Simulation summary

At the MACE-MPA-0 (machine-learned potential) level, Fe3Ge in Fm-3m (+2% biaxial strain in the (110) plane) shows a volume per atom of 12 Å3/atom. Experiment gives unstrained Fe3Ge (P63/mmc) a volume of 12.21 Å³/atom (diffraction).